{"compound": "Pd2ZrIn", "space_group": "Fm-3m", "method": "optB88-vdW", "formation energy [eV per atom]": -0.7}
{"compound": "O7V4", "space_group": "P-1, No. 2", "method": "PBE0", "remark": "in its own antiferromagnetic order", "magnetic moment [μB per atom]": 0.0}
{"compound": "CoSnTi", "space_group": "F-43m, No. 216", "method": "rVV10", "lattice constant a [Å]": 5.986, "experiment": "a = 6.009 Å (diffraction)"}
{"compound": "rock-salt BaSe", "method": "PBE+D3", "electronic permittivity": 5.33, "experiment": "electronic permittivity = 4.9 (rock-salt)"}
{"compound": "A15 Cr3Si", "method": "r²SCAN", "volume [Å³ per atom]": 11, "experiment": "volume = 11.81 Å³/atom (diffraction)"}
{"compound": "Cl2Hg", "space_group": "Pnma, No. 62", "system": "at the r2SCAN+rVV10 geometry", "method": "r2SCAN+rVV10 with independent particles and HSE06's gap, where absorption reaches 1 per μm", "computed optical gap [eV]": 4.57, "experiment": "optical gap = 4.45 eV (300 K, optical absorption edge)"}
{"compound": "O18Se5Sr2V3", "space_group": "Pnma, No. 62", "system": "using the r2SCAN+U-optimized structure", "method": "LC-ωPBE", "computed least direct gap [eV]": 9.87}
{"compound": "filled skutterudite CeOs4P12", "method": "vdW-DF-cx", "magnetic moment [μB per atom]": 0.0}
{"compound": "red bronze KMo3O9", "space_group": "C2/m", "method": "rev-vdW-DF2", "lattice constant a [Å]": 14.422, "lattice constant b [Å]": 7.701, "lattice constant c [Å]": 6.400, "cell angle β [degrees]": 92.52}
{"compound": "CaFe4Sb12", "space_group": "Im-3, No. 204", "method": "r2SCAN0", "spin moment of Fe [μB]": 2.48}
{"compound": "spinel N4Sn3", "space_group": "Fd-3m, No. 227", "method": "vdW-DF3-opt2", "bulk modulus [GPa]": 167, "experiment": "bulk modulus = 158 GPa (powder, high-pressure X-ray diffraction in argon)"}
{"compound": "α-O6SrTa2", "method": "MS2", "formation energy [eV per atom]": -3.1}
{"compound": "OsGe2", "space_group": "C2/m", "method": "B3LYP", "computed band gap [eV]": 0.7}
{"compound": "CaZn2N2", "space_group": "P-3m1", "method": "BLYP", "computed band gap [eV]": 0.6, "experiment": "band gap = 1.9 eV (crystalline CaZn2N2, powder, 300 K, optical absorption)"}
{"compound": "calcite-type BO3V", "method": "BEEF-vdW", "lattice constant a [Å]": 4.657, "lattice constant c [Å]": 14.736, "experiment": "a = 4.573, c = 14.32 Å (diffraction)"}
{"compound": "3R-CuFeO2", "method": "PBE+D3", "volume [Å³ per atom]": 11, "experiment": "volume = 11.41 Å³/atom (diffraction)"}